Computed values

Crystal & Symmetry & System & Theory & Remark & Result & experimental value \\
\hline
monoclinic GaIn$_{3}$P$_{4}$ & No. 8 & -1.5% biaxial strain in the (001) plane & PET-OMat-S (machine-learned potential) & - & total energy per atom referenced to zero strain 4.085 meV per atom; avg. in-plane stress (+ = tension) -1.776 GPa & - \\
CdHgZnSe3 & P3m1 & - & Stillinger-Weber (force field) & without LO-TO splitting & top zone-centre optical mode 313 1/cm & - \\
Bi$_{2}$SnTe$_{4}$ & - & sheet & r²SCAN & - & ionization potential 5.23 eV & - \\
otavite (CCdO$_{3}$) & No. 167 & - & PBE & without LO-TO splitting & top zone-centre optical mode 1354 1/cm & highest zone-centre phonon = 1393 cm⁻¹ (powder, Raman at ambient conditions) \\
Na2YAuCl6 & Fm-3m & - & PBE & - & density 3.005 g cm⁻³; mean nearest-neighbour distance 2.854 Å; lattice constant a 10.64 Å; mean distance between the sodium site and the 12 closest atoms 3.761 Å & - \\
hexagonal CuSe & - & -0.75% biaxial strain in the (0001) plane & PBE & - & density of states within about 0.4 eV of the Fermi energy 0.345 states/eV per atom; total energy per atom referenced to zero strain 1.432 meV per atom; avg. in-plane stress (+ = tension) -1.393 GPa & - \\
monoclinic Al$_{2}$B$_{3}$GaN$_{6}$ & No. 8 & +3% uniaxial strain along [100], other dimensions held & PBEsol & - & CBM effective mass 0.57 m_0 & - \\
L12 Pd3Mn & Pm-3m & - & LDA & - & magnetic moment per atom 1.11 Bohr magnetons per atom & - \\
monoclinic Mg$_{3}$Te$_{8}$Zn$_{5}$ & No. 6 & - & PBE & - & hole conductivity effective mass (directional harmonic mean) 0.306 m_0 & - \\
WVSe4 & P21/c & spins ferromagnetic & RPBE & doubtful: it includes the strain energy of another functional's geometry & E$_{f}$ -0.24 eV atom⁻¹ & - \\
zincblende MgS & - & - & PBEsol & - & mean atomic volume 22.5 Å³/atom & MgS (Fm-3m): volume = 17.61 Å³/atom (diffraction) \\
Sc4YAlN6 & C2 & - & PBE & - & E$_{f}$ -1.63 eV atom⁻¹ & - \\
EuPt3 & Fm-3m & - & PBEsol & doubtful & density of states within about 0.2 eV of the Fermi energy 1.530 states/eV per atom; degree of spin polarisation around E$_{F}$ 46.85 % & - \\
wurtzite MgSe & No. 186 & - & PBEsol & without LO-TO splitting & top zone-centre optical mode 289 1/cm & - \\
tetragonal CuO$_{4}$Sn$_{3}$ & No. 99 & +1% biaxial strain in the (001) plane & rev-vdW-DF2 & - & mean atomic volume 16.9 Å³/atom & - \\
monoclinic CPbSiSn & No. 8 & at 0.5 GPa & PET-MAD-S 1.6 (machine-learned potential) & - & mean atomic volume 21.0 Å³/atom & - \\
monoclinic Al$_{3}$AsPSb & No. 8 & - & GW (G0W0 from PBE) & - & computed lowest direct bandgap 1.482 eV & - \\
trigonal HgSeTeZn & No. 156 & - & Stillinger-Weber (force field) & - & elastic stiffness c44 20.18 GPa; Poisson's ratio (Voigt–Reuss–Hill average) 0.328; polycrystalline longitudinal elastic wave velocity v$_{l}$ 3.414 km/s; transverse sound velocity v$_{t}$ of the polycrystalline aggregate 1.726 km/s; elastic-constant Debye temperature T$_{D}$ 189.3 K & - \\
monoclinic CoFe$_{2}$Ni & No. 10 & - & PBEsol & - & E$_{f}$ 0.04 eV atom⁻¹ & - \\
orthorhombic AlGaPSb & No. 24 & +1.8% shear strain between [100] and [001] & PBEsol & - & hole conductivity effective mass (directional harmonic mean) 0.143 m_0 & - \\
2H-CuInO$_{2}$ & No. 194 & -3% biaxial strain in the (0001) plane, other dimensions held & PBEsol & - & total energy per atom referenced to zero strain 22.81 meV per atom; avg. in-plane stress (+ = tension) -8.839 GPa & - \\
trigonal BiS$_{2}$Sb & No. 156 & +1.2% biaxial strain in the (0001) plane & PBE+D3(BJ) & - & lattice strain perpendicular to the (0001) planes -1.450 % & - \\
trigonal MgO$_{2}$Zn & No. 156 & +2% biaxial strain in the (0001) plane & PBE & - & ε$_{s}$ 8.3 & - \\
SeSn & - & sheet, +2% biaxial strain in its plane & HSE06@PBE & - & computed lowest direct bandgap 1.301 eV & - \\
rock-salt ZnO & Fm-3m & -1% biaxial strain in the (111) plane & PBE & without LO-TO splitting & top zone-centre optical mode 226 1/cm & ZnO (P63mc): highest zone-centre phonon = 552 cm⁻¹ (the silent B1 mode, at 10 K, by inelastic neutron scattering, on a single crystal) \\
YSc5GaN7 & Cm & +1.6% biaxial strain in the (001) plane & PBEsol & - & mean atomic volume 11.7 Å³/atom & - \\
NaBi2 & Fd-3m & - & PBEsol & - & computed bandgap energy 0.00 eV & - \\
rutile F$_{2}$Mg & - & at 5 GPa & PBEsol & - & computed lowest direct bandgap 7.311 eV & F2Mg (P42/mnm) at ambient pressure: optical gap = 11.8 eV (single crystal, approximate one-photon absorption edge) \\
CuPTe2 & R3m & at 4 GPa & LDA & - & density of states within about 0.2 eV of the Fermi energy 0.565 states/eV per atom; average Fermi velocity 6.576 10⁵ m/s & - \\
In2TeS & R-3m & - & PBE & doubtful: it includes the strain energy of another functional's geometry & E$_{f}$ -0.33 eV atom⁻¹ & - \\
monoclinic Ge$_{3}$S$_{4}$Sn & No. 6 & - & B3LYP & doubtful & computed bandgap energy 1.09 eV & Ge0.75Sn0.25S (Pnma): band gap = 1.4 eV (nanostructure, diffuse reflectance) \\
tetragonal LaO$_{6}$Ti$_{2}$Y & No. 123 & - & PBEsol & - & E$_{f}$ -3.22 eV atom⁻¹ & - \\